Calculated properties

r2SCAN+rVV10 gives Ag (Fm-3m) a mean atomic volume of 17 Å3/atom. As measured, it has a volume of 17.06 Å³/atom (diffraction).

DFT-r2SCAN predicts that Li2Pt3B (P4_332) has an atomisation energy per atom of 4.99 eV/atom.

BEEF-vdW gives NiAs-type PtSn (P63/mmc) a lattice parameter a of 4.211 Å and a lattice parameter c of 5.563 Å. In the lab, it shows a = 4.1, c = 5.43 Å (NiAs type, composition may deviate from nominal).

revPBE+D3 predicts that BaEu2ZnO5 (Pnma) has a formation energy per atom of -2.5 eV/atom.

r2SCANh predicts that B19 TiPd (Pmma) (remark: in its own antiferromagnetic order) has a magnetic moment per atom of 0.0 Bohr magnetons per atom.

MS2, Reuss's bound, as under hydrostatic pressure predicts that Be4Si2O7(OH)2 (Cmc2_1) has a K0 of 72 GPa. Experimentally, it has a bulk modulus of 70 GPa (bertrandite, single crystal, isothermal, static compression).

MACE-MPA-0 (a learned potential that was trained on PBE), at its own relaxed structure and not DFT's predicts that D024 TiPd3 (P63/mmc) has a formation energy per atom of -0.6 eV/atom. In the lab, it shows a formation enthalpy of -260 kJ/mol.

revPBE predicts that Heusler Ni2TaAl has a formation energy per atom of -0.5 eV/atom.

RPBE gives Heusler Co2FeGe a formation energy per atom of -0.2 eV/atom. Experimentally, it has a formation enthalpy of -46.39 kJ/mol, or -0.1202 eV/atom (powder, 298 K, high-temperature direct synthesis calorimetry).

B3LYP gives hauerite (manganese disulfide) a C33 of 102 GPa, a C44 of 35.7 GPa and a C66 of 35.7 GPa.

optB88-vdW predicts that magnesium ferrite (MgFe2O4) (Imma) has a lattice parameter a of 5.889 Å, a cell parameter along the b axis of 5.977 Å and a lattice parameter c of 8.304 Å.

SCAN predicts that alpha-zirconium tungstate has a K0 of 100 GPa. When it is measured, the bulk modulus is 72.5 GPa (cubic).

DFT (LDA) gives nickel (Ni) a site-resolved spin magnetic moment of Ni of 0.63 Bohr magnetons. In experiments on it, the ordered moment is 0.62 μB (for Ni, neutron scattering).

revPBE+D3 gives Heusler Co2TiAl a mean atomic volume of 12 Å3/atom.

HSEsol predicts that tetragonal red lead has a computed direct band gap of 2.25 eV.

r2SCANh predicts that CuHg(SeO3)2 (P2_1/c) has a computed direct band gap of 3.19 eV.

DFT-HSE06 predicts that Sr2YTaO6 (P21/c) has a mean atomic volume of 14 Å3/atom. In the lab, it shows a volume of 14.04 Å³/atom (293 K, diffraction).

HSEsol predicts that BaNd2ZnO5 (I4/mcm) has an electronic part of the relative permittivity (εel) of 4.21.

revPBE+D3 gives URu2Si2 (I4/mmm) a site-resolved spin magnetic moment of U of 1.69 Bohr magnetons. Experimentally, it has an ordered moment of 0.03 μB (CeCu2Si2 type, for U).

MS2 gives AgPd(IO3)3 (P-1) a computed direct band gap of 1.97 eV.

PBE+D3 predicts that calcium magnesium silicide (CaMgSi) (Pnma) has a formation energy per atom of -0.5 eV/atom.

HSEsol predicts that cesium iodate (CsIO3) (R3m) has a computed direct band gap of 4.20 eV. When CsIO3 (R3m) is measured, the band gap is 4.2 eV (powder).

mBJ predicts that Rb5Li6B11O22 (C2) (on the r2SCAN structure) has a computed E_gap of 7.6 eV.

PBE+D3 predicts that γ'-molybdenum monocarbide (P6_3/mmc) has a lattice parameter a of 2.981 Å and a lattice parameter c of 10.680 Å. As measured, it has a = 2.932, c = 10.97 Å (γ', TiAs type, 298 K).